First-principles data

WMoS2Te2 (space group P-6m2) / rev-vdW-DF2 / mean atomic volume: 21 Å³ per atom
L12 Ag3Au / PBE / ρ: 12.15 g/cm³ / mean nearest-neighbour distance: 2.930 angstrom / a-axis lattice constant: 4.144 angstrom / ⟨dNN⟩ (Ag site, 12-fold coordination): 2.930 angstrom
CoFe7 (space group Im-3m), biaxially strained by +2.4% in the (001) plane / EAM (force field) / mean atomic volume: 12 Å³ per atom
AgIn2 (space group Fm-3m) / r2SCAN / ΔEf: -0.1 eV per atom
wurtzite InSb / r²SCANh / calculated direct band gap: 0.164 eV; vs experimental value: InSb (ZnS type, F-43m): band gap 0.17 eV (298 K)
Ga2NP (space group P-3m1) / r2SCAN (remark: doubtful: it includes the strain energy of another functional's geometry) / ΔEf: 0.3 eV per atom
In3GaP4 (space group Cm) / PBE / ρ: 4.468 g/cm³ / mean nearest-neighbour distance: 2.485 angstrom / a-axis lattice constant: 15.32 angstrom / unit cell dimension b: 4.125 angstrom / cell parameter along the c axis: 7.148 angstrom / β (conventional cell): 117.7 °
O5TiW (space group Amm2), biaxially strained by -2.4% in the (001) plane / vdW-DF-C09 / calculated band-gap energy: 0.0 eV
LaNaO6Ti2 (space group I-42m), biaxially strained by +2.4% in the (100) plane / GW (G₀W₀@PBE) / calculated band-gap energy: 3.3 eV
P2PbSi (space group P3m1) / PBE+D3(BJ) / a-axis lattice constant: 3.720 angstrom / cell parameter along the c axis: 8.459 angstrom / ρ: 4.869 g/cm³ / mean nearest-neighbour distance: 2.347 angstrom / shortest bond length from Si to its first coordination sphere: 2.206 angstrom / distance from silicon to the furthest atom in its first coordination sphere: 2.343 angstrom
L12 Cu3Pd (space group Pm-3m) / PET-OMat-S (machine-learned potential) / mean atomic volume: 13 Å³ per atom; vs experimental value: volume 12.56 Å³/atom (diffraction)
C2HfMo (space group P4/mmm) / PBEsol / ρ: 11.19 g/cm³ / mean nearest-neighbour distance: 2.221 angstrom / a-axis lattice constant: 3.157 angstrom / cell parameter along the c axis: 4.441 angstrom / ⟨dNN⟩ (Mo site, 6-fold coordination): 2.229 angstrom
BLiSe4Si (space group I-4) / PBEsol (remark: without LO-TO splitting) / highest-frequency Γ mode without LO–TO splitting: 592 cm⁻¹
CaFe2LaO6 (space group Fm-3m) / PBE / incompressibility: 166 GPa
O3PbZr (space group Pnma), +2% uniaxial deformation along [010] / PBEsol (remark: doubtful) / orientationally averaged effective hole mass (harmonic average): 0.834 m_e
Cs (space group Fm-3m) / PBE / mean atomic volume: 89 Å³ per atom; vs experimental value: Cs (Im-3m): volume 111.66 Å³/atom (78 K, diffraction)
MoRu (space group P4/mmm) / PW91 / minimum optical phonon frequency ω_min at the Γ point (imaginary modes negative): 148.3 cm⁻¹
NbMo2 (space group Fmmm) / r2SCAN / electronic density of states near the Fermi level (within about 0.2 eV): 0.490 states/eV per atom / mean Fermi velocity ⟨vF⟩: 8.074 10⁵ m/s
ordered TiSe1.5Te0.5 (space group P-3m1) / rSCAN (remark: doubtful: it includes the strain energy of another functional's geometry) / ΔEf: -1.1 eV per atom
Pt4Sn3Zn3 (space group P2/m) / SCAN (remark: doubtful: it includes the strain energy of another functional's geometry) / ΔEf: -0.5 eV per atom
As2NiSn (space group R3m), +2% uniaxial deformation along [11-20] / PBE / mean atomic volume: 24 Å³ per atom
Ba3O5V (space group I4/mcm) / LDA (remark: doubtful) / electronic density of states near the Fermi level (within about 0.4 eV): 0.366 states/eV per atom / degree of spin polarisation around EF: 70.24 %
NbPdSi5W2 (space group Cm) / r2SCAN / ⟨dNN⟩ (Pd site, 10-fold coordination): 2.792 angstrom
C2N3Nb5 (space group R-3m) / WC (remark: doubtful) / electronic density of states near the Fermi level (within about 0.2 eV): 0.404 states/eV per atom